First-principles data

aluminum phosphide (AlP) (space group No. 216), on the lattice of AlAs by GW (G₀W₀@PBEsol) -> calculated smallest direct gap 3.176 eV; vs observed: unstrained AlP (zincblende, F-43m): smallest direct gap 3.63 eV (at zone centre, extrapolated to 0 K)
MoSSe (space group No. 187), +2.25% shear strain between [11-20] and [1-100] by PBE+D3(BJ) -> calculated smallest direct gap 0.861 eV
LaYSc2O6 (space group No. 164) by DFT-PBE -> calculated smallest direct gap 3.300 eV
2H-silicon carbide (space group No. 186), -2% biaxial strain in the (11-20) plane by HSE06@PBE -> calculated smallest direct gap 4.899 eV; vs observed: unstrained SiC (3C, F-43m): smallest direct gap 6.0 eV (298 K)
GeSi4C5 (space group No. 156) by DFT (LDA) -> calculated smallest direct gap 2.822 eV
NaCuH2S2 (space group No. 49) by DFT-HSE06 -> calculated smallest direct gap 2.983 eV
Mg4CBr4 (space group No. 139) by GW (G₀W₀@PBE) -> calculated smallest direct gap 1.582 eV
Li3PO4 (space group I4/mmm) by DFT-r2SCAN -> calculated smallest direct gap 4.035 eV; vs observed: Li3PO4 (Pnma): optical gap 8.16 eV (single crystal, 293 K, optical absorption edge at K = 100 cm-1)
HgZnSe2 (space group No. 156), at 1 GPa by PBE0 -> calculated smallest direct gap 1.400 eV
PtGeO2 (space group P4mm) by PBE0@PBE -> calculated smallest direct gap 2.535 eV
MgZnGe2O6 (space group No. 146), -1.6% uniaxial strain along [11-20] by HSE06@PBE -> calculated smallest direct gap 4.972 eV
W3MoSe6Te2 (space group No. 6), -2.4% biaxial strain in the (001) plane by HSE06@PBE -> calculated smallest direct gap 1.192 eV